Computed values

CoAuAgGa (P4mm)
functional: vdW-DF-C09
Fermi-surface average of v_F: 4.781 10⁵ m/s

BiBr3, sheet
functional: optB88-vdW
E_vac − E_CBM: 4.47 eV

alpha-GeSe, 2D slab, 2-layer-thick film
functional: HSE06@PBE
E_vac − E_VBM: 4.80 eV
observed: GeSe (orthorhombic layered, Pnma): ionisation energy 5.48 eV (XPS)

HfZrVRe3 (P63mc)
functional: SevenNet-l3i5 (machine-learned potential)
Voigt–Reuss–Hill shear modulus: 9.97 GPa
VRH Young's modulus: 29.49 GPa
maximum phonon frequency at Γ (simulation cell): 329.8 1/cm
E_mix (ref. Hf2VRe3 and Zr2VRe3, both P63/mmc): -1.118 meV per atom
Hill-averaged Poisson ratio: 0.479

Ga5As4Sb (R3m), (11-20) surface, 6.1 Å film
functional: WC
E_vac − E_VBM: 4.89 eV

Cu2Bi2Al2S3Cl8 (P63/m), sheet, 1 layer
functional: PBE+D3(BJ)
directional harmonic mean hole mass ⟨1/m_h*⟩⁻¹: 0.308 m_0

CdZn5Te6 (P1)
functional: r2SCAN meta-GGA
calculated widest gap in the density of states around E_F: 1.547 eV
calculated HOMO-LUMO energy gap ΔE_HL: 1.547 eV

ordered Sc0.25Al0.75N (P-43m)
functional: PET-OMat-S (machine-learned potential)
E_mix (ref. AlN and ScN, both F-43m): 89.33 meV per atom

Ge3Si3N8 (P-6), C substituting for N (next to 3 Si), 1 in 16
functional: DFT (PBEsol)
net spin magnetization integrated over the cell: 1 μB
maximum atom-resolved spin moment: 0.228 μB

GeSiO4 (C2221), (110) surface, 10.0 Å film
functional: DFT (PBEsol)
surface energy σ: 1.06 J/m2

ZnZrO3(11-20) surface (R3c), slab thickness = 10.6 Å
functional: DFT-LDA
remark: doubtful: it includes the strain energy of another functional's geometry
surface energy σ: 1.72 J/m2

HfNb3N4 (Imm2)
functional: DFT (PBE)
formation energy per atom: -1.27 eV atom⁻¹

NaLiNb2O6 (R3m)
functional: DFT-LDA
directional harmonic mean hole mass ⟨1/m_h*⟩⁻¹: 1.558 m_0

MgZnSSe (P3m1)
functional: PBE0@PBE
calculated lowest direct band-gap energy E_dir: 3.378 eV

Cd4SSeTe2(11-20) surface (R3m), slab thickness = 6.6 Å
functional: r2SCAN meta-GGA
surface energy σ: 0.31 J/m2

InGa4P3As2 (Cm), (010) surface, 4.0 Å film
functional: HSE06@PBE
calculated lowest direct band-gap energy E_dir: 2.536 eV